{"formula": "wurtzite InAs", "sg": "P63mc", "case": "+2% uniaxial strain along [11-20]", "xc": "LDA", "remark": "without LO-TO splitting", "highest phonon wavenumber at q = 0 (without LO–TO splitting) [cm^-1]": 214, "experiment": "InAs (P63mc): highest zone-centre phonon = 217.2 cm⁻¹ (nanostructure, 78 K, Raman scattering)"}
{"formula": "Al4PAsSb2", "sg": "R3m", "xc": "PET-OMat-S+D3(BJ) (machine-learned potential)", "remark": "without LO-TO splitting", "highest phonon wavenumber at q = 0 (without LO–TO splitting) [cm^-1]": 425}